{"formula": "half-Heusler HfIrSb", "sg": "F-43m", "xc": "DFT (LDA)", "computed energy gap [eV]": 1.2}
{"formula": "orthorhombic actinium lutetium sulfide (AcLuS3)", "sg": "Cmcm", "xc": "HISS", "computed energy gap [eV]": 2.1}
{"formula": "monoclinic ordered Cs0.5Li0.5H2N", "sg": "Pm", "xc": "rMS-RPBEl", "computed energy gap [eV]": 3.1}
{"formula": "rhombohedral magnesium zinc oxide (Mg3Zn4O7)", "sg": "R3m", "case": "+3% biaxial strain in (0001), no Poisson relaxation", "xc": "HISS", "computed energy gap [eV]": 3.7}
{"formula": "orthorhombic IrNiRu2Sr2As4", "sg": "C222", "case": "-3.6% (010) biaxial strain", "xc": "DFT (LDA)", "computed energy gap [eV]": 0.0}
{"formula": "tetragonal Ti-Ir-Ga compound TiIrGa5", "sg": "P4/mmm", "xc": "DFT (r2SCAN)", "computed energy gap [eV]": 0.0}
{"formula": "tetragonal ordered Cd0.25Mg0.75O", "sg": "P-4m2", "xc": "GW (G₀W₀@r2SCAN)", "computed energy gap [eV]": 3.7}
{"formula": "monoclinic Hf-Fe-Co-Pt compound Hf3Fe2CoPt6", "sg": "C2/m", "xc": "HISS", "computed energy gap [eV]": 0.0}
{"formula": "cubic lanthanum scandium oxide (La3ScO)", "sg": "Pm-3m", "xc": "WC", "computed energy gap [eV]": 0.0}
{"formula": "rhombohedral sodium strontium thallium chloride (NaSr2TlCl6)", "sg": "R3", "xc": "DFT-PBEsol", "computed energy gap [eV]": 4.3}
{"formula": "tetragonal Cu2Sc2Ba3O5S2", "sg": "I4/mmm", "xc": "HISS", "computed energy gap [eV]": 3.5, "measured": "band gap 3.24 eV (powder, diffuse reflectance)"}
{"formula": "MoCuNi2", "sg": "I4/mmm", "xc": "hybrid DFT (HSE06)", "computed energy gap [eV]": 0.0}
{"formula": "B2 PdLi", "case": "+3% biaxial strain in (111), no Poisson relaxation", "xc": "DFT (LDA)", "computed energy gap [eV]": 0.0}
{"formula": "FrLuS2", "sg": "P63/mmc", "xc": "hybrid DFT (HSE06)", "computed energy gap [eV]": 3.0}
{"formula": "post-perovskite PtCaO3", "xc": "DFT (LDA)", "computed energy gap [eV]": 1.1}
{"formula": "tetragonal copper telluride (Cu3Te2)", "sg": "P4mm", "case": "at the lattice parameters of Ag3Te2", "xc": "HSEsol+SOC", "computed energy gap [eV]": 0.0}
{"formula": "orthorhombic ordered Ba0.25Sr0.75O", "sg": "Cmmm", "xc": "DD-r2SCANH", "computed energy gap [eV]": 5.2}
{"formula": "tetragonal ordered Ba0.25Ca0.75Te", "sg": "P4/mmm", "case": "at 2 gigapascals", "xc": "DSH", "computed energy gap [eV]": 2.5}
{"formula": "La4Au2Zn3Ag3", "sg": "Fmm2", "xc": "HSE03", "computed energy gap [eV]": 0.0}
{"formula": "orthorhombic ordered Ta3Te1.5S0.5", "sg": "Amm2", "xc": "DFT (r2SCAN)", "computed energy gap [eV]": 0.0}
{"formula": "hexagonal BaFI", "sg": "P-6m2", "xc": "hybrid DFT (HSE06)", "computed energy gap [eV]": 4.5}
{"formula": "Li3Sb", "sg": "Fm-3m", "xc": "GW (G₀W₀@PBE)", "computed energy gap [eV]": 1.3, "measured": "band gap 1.25 eV (β)"}
{"formula": "cubic copper gold iodide (Cu3AuI4)", "sg": "P-43m", "xc": "DFT (r2SCAN)", "computed energy gap [eV]": 1.1}
{"formula": "MoP", "sg": "P-6m2", "case": "+2.25% shear strain between [11-20] and [1-100]", "xc": "PBEsol+DMFT", "computed energy gap [eV]": 0.0, "measured": "unstrained MoP (P-6m2): band gap 0 eV (a metal, no gap)"}
{"formula": "hexagonal Sc-Ag-Al compound ScAg2Al3", "sg": "P6/mmm", "case": "at the lattice parameters of ScCu2Al3", "xc": "HSE03", "computed energy gap [eV]": 0.0}
{"formula": "SrCaF4", "sg": "I41/amd", "xc": "HISS", "computed energy gap [eV]": 10.3}
{"formula": "tetragonal lead tin sulfide (Pb7SnS8)", "sg": "P4/mmm", "xc": "hybrid DFT (HSE06)", "computed energy gap [eV]": 0.4}
{"formula": "rhombohedral calcium scandium tin oxide (CaSc2SnO6)", "sg": "R3", "case": "at the lattice parameters of CaY2SnO6", "xc": "r2SCAN+D3(BJ)", "computed energy gap [eV]": 3.7}
{"formula": "tetragonal TiPbO3", "case": "-1% [100] uniaxial strain", "xc": "hybrid DFT (HSE06)", "computed energy gap [eV]": 3.1}
{"formula": "trigonal cesium magnesium bismuth bromide (CsMgBiBr6)", "sg": "P312", "xc": "r2SCAN0", "computed energy gap [eV]": 5.3}
{"formula": "Ni3Co", "sg": "Pm-3m", "case": "on the lattice of Ni3Sn", "xc": "DFT (r2SCAN)", "computed energy gap [eV]": 0.0}
{"formula": "TiW", "sg": "Fd-3m", "xc": "hybrid DFT (HSE06)", "computed energy gap [eV]": 0.0}